First-principles data

According to PBE+D3(BJ), a sheet of β-GaSe [P63/mmc] (1 layer) has an electron affinity of 3.79 eV. In experiments on GaSe (phase not stated), the electron affinity is 3.35 eV. According to PET-OMat-S (machine-learned potential), tetragonal HfTi2Fe [P4/mmm] has a volume of 16.2 Å³ per atom. At the PBE+D3(BJ) level, monoclinic Pt5S5Se3Te2 [Cm] shows a density of states within about 0.4 eV of the Fermi level of 0.248 states/eV per atom. According to DFT-PBEsol, the (100) surface of Cu2Sb-type manganese aluminum germanide [P4/nmm] (7.7 Å slab) has a work function of 4.66 eV. According to MS2, a neutral Si vacancy defect (site 1 of 2) in orthorhombic GeSi3O8 [Cmmm] (24-atom simulation cell, with respect to the elemental phases) (remark: doubtful: it includes the strain energy of another functional's geometry) has a formation energy of 14.12 eV. At the DFT (LDA) level, Sn at the In position in trigonal InGa3Se3S [P3m1] (site fraction 1/4) (remark: doubtful) shows a net spin moment of the cell of 0.002 μB and a largest spin moment on one atom of 0.000 μB. According to TPSS, trigonal W2MoCrN4 [P-3m1] (remark: doubtful) has a density of states within about 0.4 eV of the Fermi level of 0.466 states/eV per atom. At the PBE+D3(BJ) level, inverse perovskite Ca3PbO shows a formation energy of -1.66 eV per atom. At the HSE06@PBE level, a sheet of PbHgSe2 [R3m] (2 layers) shows a computed smallest direct gap of 0.751 eV. At the PET-MAD-S 1.6 (machine-learned potential) level, triclinic TaNb3As3P [P1] shows a transverse speed of sound in a polycrystal of 3.243 km/s and an elastic Debye temperature of 416.3 K. At the DFT-PBE level, Zn2Ge2As3P [C2] (remark: doubtful: the gap is so narrow that the bands may be inverted) shows a mean electron effective mass of 0.02 electron masses. At the DFT (LDA) level, Pb at the Al position (next to 2 As and 2 P) in orthorhombic Al4P3As [Amm2] (with 6.25% lead) shows a lattice constant a of 3.900 Å, a lattice constant b of 7.834 Å, a lattice constant c of 11.07 Å, a mean distance from the doped site to its 4 nearest neighbours of 2.660 Å and a change in volume per atom of 2.054 %. At the DFT-PBEsol level, the (11-20) surface of AuCuSn2 [P-3m1] (6.3 Å film) shows a density of states within about 0.2 eV of the Fermi level of 0.559 states/eV per atom. According to PBE+D3(BJ), a sheet of orthorhombic antimony triselenide [Pnma] (4-layer) has a hole mass (harmonic mean over directions) of 0.353 m_e. According to optB88-vdW, a neutral Si vacancy in Pt3Pd3GeSi2 [P31m] (27-atom cell) has a density of states within about 0.4 eV of the Fermi level of 0.356 states/eV per atom. According to DFT (r2SCAN), Ge at the Ga position (site 2 of 2) in rhombohedral In2Ga2P3As [R3m] (site fraction 1/8) has a lattice constant a of 4.071 Å, a lattice constant c of 39.74 Å, a mean distance from the doped site to its 4 nearest neighbours of 2.450 Å and a change in volume per atom of 0.796 %. At the DFT-PBEsol level, tetragonal ruthenium(IV) oxide [P4_2/mnm] shows a volume of 10.3 Å³ per atom. Experimentally, it has a volume of 10.45 Å³/atom (diffraction). According to DFT-PBEsol, the (010) surface of monoclinic HZO [Pc] (10.1 Å slab) has a surface energy of 1.88 J/m². At the DFT-PBEsol level, stage-1 LiC6 (at a (0001) biaxial strain of -3%) (remark: doubtful) shows a density of states within about 0.4 eV of the Fermi level of 0.166 states/eV per atom. According to DFT (LDA), the (11-20) surface of rhombohedral MgZnO2 [R3m] (4.9 Å slab) has a computed band gap of 1.94 eV. Measurements on Mg0.5Zn0.5O (alloy) find a band gap of 4.5 eV (film). At the DFT (r2SCAN) level, the (111) surface of cubic Pt3Hg [Pm-3m] (4.6 Å slab) shows a work function of 5.16 eV. At the DFT-PBEsol level, the (110) surface of Al2Cu [Pmmm] (4.3 Å film) shows a mean distance to the nearest neighbour of 2.648 Å, a distance between the film's outermost nuclei of 2.408 Å and a shortest distance between two atoms of 2.607 Å. According to PW91, trigonal PMN [P-3m1] (remark: doubtful: it includes the strain energy of another functional's geometry) has a formation energy of -2.13 eV per atom. At the DFT-PBEsol level, the (0001) surface of hexagonal CrSn2 [P6_422] (9.9 Å slab) shows a net magnetic moment of 1.02 μB per atom.